RuFe2Pt (space group P4/mmm) (-0.8% uniaxial strain along [110]) was studied in PET-OMat-S (machine-learned potential), where its atomic volume equals 13.1 Å^3/atom.
Within PET-OMat-S+D3(BJ) (machine-learned potential), TaVO5 (space group Pnma, No. 62) (-2.4% biaxial strain in the (001) plane) is found to have an atomic volume of 16.5 Å^3/atom. In the lab, unstrained TaVO5 (Pnma) shows a volume of 16.19 Å³/atom (diffraction).
Within SevenNet-0 (machine-learned potential), HfZr2TiO8 (space group I-4) is found to have an atomic volume of 11.3 Å^3/atom.
Sr3ZrTi2O9 (space group P-3m1, No. 164) was studied in rigid-ion Morse (force field), where its atomic volume equals 12.8 Å^3/atom.
Within PET-OMat-S (machine-learned potential), CuCo6Ni (space group Pm, No. 6) is found to have an atomic volume of 11.0 Å^3/atom.
Within r²SCAN, Zn2SeTe (space group Pm) (-0.75% biaxial strain in the (001) plane) is found to have an atomic volume of 25.3 Å^3/atom.
Within MACE-MPA-0+D3(BJ) (machine-learned potential), CuH2OCl (space group Cmcm, No. 63) is found to have an atomic volume of 11.6 Å^3/atom.
Within PET-OMat-S (machine-learned potential), TiVO4 (space group Cm, No. 8) is found to have an atomic volume of 12.2 Å^3/atom.
SnGeTe2 (space group Pmn21) (-2.25% biaxial strain in the (010) plane) was studied in rVV10, where its atomic volume equals 30.9 Å^3/atom.
NbVO4 (space group P2/m) was studied in PBE (remark: not the ground state), where its atomic volume equals 11.1 Å^3/atom.
Within r2SCAN+rVV10, Pb4SSe3 (space group P4/mmm, No. 123) is found to have an atomic volume of 28.4 Å^3/atom.
Within SevenNet-l3i5 (machine-learned potential), Co5Cu3 (space group P-6m2, No. 187) (-1.2% biaxial strain in the (0001) plane) is found to have an atomic volume of 11.1 Å^3/atom.
Ir2Pd (space group I4/mmm, No. 139) (+1.6% biaxial strain in the (001) plane) was studied in PET-OMat-S (machine-learned potential), where its atomic volume equals 15.0 Å^3/atom.
HfZrSi4 (space group F222) was studied in optB86b-vdW, where its atomic volume equals 16.3 Å^3/atom.
TiMoN2 (space group Cc, No. 9) (+1.5% biaxial strain in the (100) plane) was studied in PET-OMat-S (machine-learned potential), where its atomic volume equals 10.2 Å^3/atom.
TaPtS4 (space group P2/m, No. 10) was studied in r2SCAN+D3(BJ), where its atomic volume equals 19.9 Å^3/atom.